{"compound": "ZnGeN2", "space_group": "R3m", "system": "(11-20) surface, 6.4 Å film", "observed": "bulk ZnGeN2 (Pna21): band gap 3.2 eV (powder, diffuse reflectance at room temperature)", "method": "LDA", "computed smallest direct gap [eV]": 0.800}
{"compound": "ordered Mg0.5Zn0.5O(001) slab", "space_group": "I4_1/amd", "system": "film thickness 8.6 Å", "observed": "Mg0.5Zn0.5O (alloy, P63mc): band gap 4.5 eV (film)", "method": "HSE06@PBE", "computed smallest direct gap [eV]": 4.131}
{"compound": "HfO2", "space_group": "Pca21", "system": "(100) surface, 10.5 Å film", "observed": "bulk HfO2 (phase not stated): smallest direct gap 5.9 eV", "method": "HSE06@PBE", "computed smallest direct gap [eV]": 5.951}
{"compound": "ordered Ge0.25Si0.75", "space_group": "Pmn2_1", "method": "HSE06@PBE", "computed smallest direct gap [eV]": 0.944}
{"compound": "AlSb", "space_group": "F-43m", "observed": "smallest direct gap 2.32 eV", "method": "RPBE+D3", "computed smallest direct gap [eV]": 1.594}
{"compound": "ordered Zr0.25Ti0.75O2(010) slab", "space_group": "Cmmm", "system": "film thickness 9.8 Å", "method": "PBE", "computed smallest direct gap [eV]": 1.693}
{"compound": "chalcopyrite CuAlTe2", "observed": "band gap 2.06 eV (chalcopyrite, 300 K)", "method": "HSE06", "computed smallest direct gap [eV]": 2.127}
{"compound": "antifluorite Na2Te", "method": "PBE0@PBE", "computed smallest direct gap [eV]": 3.698}
{"compound": "Mg3P2(111) slab", "space_group": "Pn-3m", "system": "film thickness 13.8 Å", "observed": "bulk Mg3P2 (Ia-3): band gap 1.6 eV (approximate value)", "method": "PW91", "computed smallest direct gap [eV]": 1.301}
{"compound": "PbSnTe2(110) slab", "space_group": "P4/mmm", "system": "film thickness 19.4 Å", "method": "RPBE", "computed smallest direct gap [eV]": 0.687}
{"compound": "theta-Al2O3(110) slab", "system": "film thickness 5.7 Å", "observed": "bulk Al2O3 (α, R-3c): band gap 8.7 eV (single crystal)", "method": "PBE", "computed smallest direct gap [eV]": 3.924}
{"compound": "PbZrBr6", "space_group": "P312", "method": "HSE06@PBE", "computed smallest direct gap [eV]": 3.901}
{"compound": "InAl2N2P(11-20) slab", "space_group": "P3m1", "system": "film thickness 6.9 Å", "method": "r2SCAN", "computed smallest direct gap [eV]": 0.824}
{"compound": "ordered Cd0.5Zn0.5Te(11-20) slab", "space_group": "P3m1", "system": "film thickness 6.7 Å", "method": "PBE", "computed smallest direct gap [eV]": 1.904}
{"compound": "ordered W0.5Mo0.5Se2", "space_group": "Pmmn", "observed": "W0.5Mo0.5Se2 (alloy, P63/mmc): smallest direct gap 1.6 eV (80 K, reflectance)", "method": "r2SCAN+rVV10", "computed smallest direct gap [eV]": 1.268}
{"compound": "RhTaO4", "space_group": "I41md", "system": "(110) surface, 9.5 Å film", "method": "HSE06@PBE", "computed smallest direct gap [eV]": 2.236}
{"compound": "beta-GaS", "space_group": "P63/mmc", "observed": "smallest direct gap 2.92 eV (modulated reflectance at room temperature)", "method": "PBE+D3(BJ)", "computed smallest direct gap [eV]": 1.677}
{"compound": "β-SiC(110) slab", "system": "13.9-Å-thick slab passivated with hydrogen", "observed": "bulk SiC (3C, F-43m): smallest direct gap 6.0 eV (298 K)", "method": "HSE06@PBE", "computed smallest direct gap [eV]": 2.697}
{"compound": "BiSb5Se3Te6", "space_group": "Cm", "system": "nanosheet, layer count 1", "method": "PBE+D3(BJ)", "computed smallest direct gap [eV]": 0.945}
{"compound": "InAl2P2As", "space_group": "Imm2", "system": "(100) surface, 6.0 Å film", "method": "HSE06@PBE", "computed smallest direct gap [eV]": 1.430}
{"compound": "cubic AlAs", "observed": "smallest direct gap 3.0 eV (300 K)", "method": "HSE06", "computed smallest direct gap [eV]": 2.857}
{"compound": "brucite MgH2O2", "space_group": "P-3m1", "method": "PBE+D3(BJ)", "computed smallest direct gap [eV]": 4.486}
{"compound": "GaAlN2", "space_group": "P3m1", "system": "(11-20) surface, 4.7 Å film", "method": "HSE06@PBE", "computed smallest direct gap [eV]": 2.849}
{"compound": "ordered In0.5Ga0.5P0.5As0.5(11-20) slab", "space_group": "R3m", "system": "film thickness 6.1 Å", "method": "HSE06", "computed smallest direct gap [eV]": 1.138}